- Xe (Pm-3n): SevenNet-l3i5+D3(BJ) (machine-learned potential) average volume per atom 62.3 A^3/atom
- ordered RbCl0.25Br0.75 (Pm-3m), +1.2% uniaxial strain along [110]: PBEsol+D3(BJ) average volume per atom 37.1 A^3/atom
- LaYCu2S4 (P-3m1), -0.75% biaxial strain in the (11-20) plane: r²SCAN average volume per atom 27.4 A^3/atom
- M-YTaO4 (C2/c), at 4.5 GPa: HSE average volume per atom 11.9 A^3/atom; vs experiment: YTaO4 (P2/c) at ambient pressure: volume = 12.22 Å³/atom (diffraction)